Formula; Symmetry; Theory; Remark; Volume [Å3/atom]; expt.
Hf4ZrTi2IrSi8; Pm; PET-OMat-S (machine-learned potential); -; 16; -
rhombohedral SnHfO3; R-3, No. 148; rev-vdW-DF2; -; 17; -
bcc Cr; -; PBEsol; -; 11; volume = 11.99 Å³/atom (diffraction)
orthorhombic CoNiGeSi; Pmn21, No. 31; PET-OMat-S (machine-learned potential); -; 13; -
monoclinic HfO2; P21/c; optB88-vdW; -; 11; volume = 11.53 Å³/atom (diffraction)
Co3Ir; Pmm2; PET-OMat-S (machine-learned potential); -; 12; -
Ag; C2/m; SCC-DFTB (tight binding); -; 19; Ag (Fm-3m): volume = 17.05 Å³/atom (293 K, diffraction)
TeSe3; Cmmm; PBEsol; -; 24; -
SnPbPBr; P2/m; PET-OMAD-S (machine-learned potential); -; 27; -
tetragonal Ti2HfCN2; I4/mmm, No. 139; r2SCAN; -; 11; -
rhombohedral InAlCTe; R3m, No. 160; MACE-MPA-0 (machine-learned potential); doubtful: it relaxed to a cell whose proportions differ from the given one's by over 8%; 20; -
orthorhombic Ta3NbW4; Pmmm, No. 47; r2SCAN; -; 17; -
orthorhombic Al4BSbAs4; Imm2, No. 44; SevenNet-0 (machine-learned potential); -; 22; -
TaGe2; Fddd; PBEsol; -; 16; TaGe2 (P6222): volume = 15.79 Å³/atom (diffraction)
trigonal Al6AsNSb4; P3m1, No. 156; PBE; -; 26; -
monoclinic Ga2AlAs3; Pm, No. 6; r2SCAN; -; 23; -
InBr3; C2/m; PBE+D3(BJ); -; 31; volume = 30.33 Å³/atom (diffraction)
orthorhombic W2HfTiO8; Cmm2, No. 35; PBE; -; 12; -
K2S; Fm-3m; MACE-MPA-0 (machine-learned potential); -; 35; volume = 33.65 Å³/atom (diffraction)
Y2C electride; R-3m, No. 166; PBE; -; 23; volume = 22.71 Å³/atom (diffraction)
orthorhombic Li2CP2; Fmmm, No. 69; PET-OMat-S (machine-learned potential); -; 24; -
Co2Pt3Ni; C2/m; SevenNet-0 (machine-learned potential); -; 14; -
trigonal SnGe4C; P3m1, No. 156; PET-OMat-S (machine-learned potential); -; 22; -
In2CS; R3m; MACE-MPA-0 (machine-learned potential); -; 21; -
Zr2InN3; Immm; MACE-MPA-0 (machine-learned potential); -; 13; -
orthorhombic RbHg2; Imma, No. 74; MACE-MPA-0 (machine-learned potential); -; 38; -
rhombohedral K2HCl; R-3m, No. 166; PBE; -; 28; -
CuInO2; P3m1; PBE; -; 15; CuInO2 (R-3m): volume = 13.60 Å³/atom (diffraction)
tetragonal TiGeO4; I41/a, No. 88; PBEsol; -; 9; -
Ga2PN; C2/m; PET-OMAD-S (machine-learned potential); -; 16; -
AlB3N4; P-43m; r2SCAN; -; 7; -
rhombohedral GaAl4As3Sb2; R3m, No. 160; PET-OMat-S (machine-learned potential); -; 26; -